Calculated properties

crystal  symmetry  case  method  remark  result  expt.
zircon-type EuCrO4(100) surface  -  3.6 Å film  DFT (r2SCAN)  -  specific surface energy 0.5 J m-2  -
rhombohedral ordered MgS0.5Te0.5  R3m  neutral Mg monovacancy (VMg) (next to 3 S and 1 Te), 64-atom cell, from the pure elements  PBEsol+D3(BJ)  doubtful: it includes the strain energy of another functional's geometry  E_form 4.4 eV  -
chalcopyrite zinc germanium arsenide  I-42d  -  WC  -  computed gap between the highest occupied and lowest unoccupied levels 0.115 eV  -
trigonal BiGaTeO6  P312  -  hybrid DFT (HSE06)  -  computed Eg 3.7 eV  band gap 3.49 eV (298 K, UV-vis diffuse reflectance)
In5Ga2P4As3  Cm  neutral As vacancy (site 3 of 3), 42-atom cell, from the pure elements  r2SCAN+rVV10  doubtful  E_form 2.5 eV  -
YBiO2I2  P4mm  -  HSEsol  -  me* 0.26 mₑ  -
InGaAsSb  P2221  (110) surface, 17.3 Å film  PET-MAD-S 1.6 (machine-learned potential)  -  specific surface energy 0.5 J m-2  -
tetragonal Pt5ZnAs  P4/mmm  neutral B at an interstitial site (B_i), 28-atom cell  DFT (PBEsol)  -  density of states N(E) averaged over approximately EF ± 0.4 eV 0.272 states/eV per atom  -
hexagonal Sc6RuP2(10-10) surface  P-62m  6.2 Å film  hybrid DFT (HSE06)  -  work function Φ 2.8 eV  -
rhombohedral In2PbBr6  R3  neutral Cu at an interstitial site (Cu_i), 36-atom cell  DFT (LDA)  -  total spin magnetic moment of the cell 0.937 Bohr magnetons; maximum site-projected spin moment 0.316 Bohr magnetons  -
TiSnS3Se  Pm  sheet, 2 layers  HISS  doubtful: the step to a band edge, which was taken from another method's bands, may not hold here  computed smallest direct gap 1.506 eV  -
tetragonal ordered Hf2.5Zr0.5Co2(110) surface  P4/mmm  6.7 Å film  DFT (r2SCAN)  -  work function Φ 4.0 eV  -
Ta6WMo  I4/mmm  -  HISS  -  computed Eg 0.0 eV  -
zirconium dioxide  -  (110)-oriented film, about 7 Å thick  DFT (r2SCAN)  -  ionization energy 6.1 eV  -
rhombohedral Ru2RhCoAl4(11-20) surface  R3m  4.2 Å film  DFT (r2SCAN)  -  density of states N(E) averaged over approximately EF ± 0.2 eV 0.654 states/eV per atom; spin polarization near the Fermi level -20.85 %; maximum site-projected spin moment 1.737 Bohr magnetons  -
Ba2MgBiO6  Fm-3m  Cd substituting for Mg, 1 in 4  DFT (r2SCAN)  -  lattice constant a 8.400 angstrom; mean dopant–neighbour distance over the 6 closest atoms 2.161 angstrom; relative change in volume per atom 2.009 %  -
monoclinic FeIr2(001) surface  C2/m  12.1 Å film  HSE12s  not the ground state; doubtful: it includes the strain energy of another functional's geometry  specific surface energy 2.8 J m-2  -
BiSbOS2  P4/nmm  P substituting for S (1-fold site), 5% P  r2SCAN+D4  -  computed gap between the highest occupied and lowest unoccupied levels 0.000 eV  -
cubic cesium hafnium bromide(111) surface  -  6.2 Å film  hybrid DFT (HSE06)  -  mean NN distance 2.871 angstrom; geometric slab thickness excluding atomic radii 3.027 angstrom; minimum interatomic distance 2.621 angstrom  -
AgBiW2O8  I-4  neutral H interstitial, 24-atom cell  DD-RSH-CAM  doubtful  computed widest band gap in the vicinity of the Fermi level 2.559 eV  -
Ca2Cu3O5  Cmmm  -  hybrid DFT (HSE06)  doubtful: it includes the strain energy of another functional's geometry  heat of formation -1.5 eV atom⁻¹  -
CsTaAs2O8  C2/m  -  hybrid DFT (HSE06)  -  heat of formation -1.9 eV atom⁻¹  -
La3ScZn4  P4/mmm  Ti substituting for Sc, 1 in 4  DFT (PBEsol)  -  density of states N(E) averaged over approximately EF ± 0.4 eV 0.990 states/eV per atom  -
monoclinic La3AgO6  P2/m  -  DFT (PBEsol)  -  B0 121 GPa  -
Zr5N5O2  C2/m  neutral N vacancy (4-fold site), 36-atom cell  DFT (PBEsol)  -  density of states N(E) averaged over approximately EF ± 0.4 eV 0.174 states/eV per atom  -
rhombohedral CsPbAs  R3m  -  DFT (r2SCAN)  doubtful: two programs disagree under PBEsol  me* 0.63 mₑ  -
tetragonal Sn3Te  P4/mmm  Pb dopant on a Sn site (PbSn) (next to 4 Sn and 2 Te), 1 in 24  optPBE-vdW  -  density of states N(E) averaged over approximately EF ± 0.4 eV 0.451 states/eV per atom  -
trigonal Sc3PdCu8  P3m1  neutral Pd-on-Cu antisite defect (PdCu) (site 1 of 4), 36-atom cell, from the pure elements  DFT (r2SCAN)  -  E_form -0.8 eV  -
tetragonal Ti8N4O  P-4m2  neutral Ti monovacancy (VTi) (next to 3 N and 1 O), 26-atom cell, from the pure elements  DFT (r2SCAN)  -  E_form 2.7 eV  -
monoclinic YSc4InN6  Pm  neutral Sc monovacancy (VSc) (site 4 of 4), 24-atom cell  B3LYP  doubtful: the moment doesn't fit the electron count, so bands are partly filled on this k-mesh  computed widest band gap in the vicinity of the Fermi level 1.376 eV; computed gap between the highest occupied and lowest unoccupied levels 0.000 eV; total spin magnetic moment of the cell 2 Bohr magnetons; maximum site-projected spin moment 0.564 Bohr magnetons  -
monoclinic WMo5C3  Cm  neutral Mo monovacancy (VMo) (site 4 of 5), 36-atom cell  DFT (r2SCAN)  -  mean outward displacement of first-shell atoms from the defect site -0.048 angstrom; maximum displacement of a host atom from its unrelaxed position 0.076 angstrom  -
orthorhombic RbKAuP  Ama2  neutral Rb-on-Au antisite defect (RbAu), 32-atom cell, from the pure elements  DFT (r2SCAN)  -  E_form 2.2 eV  -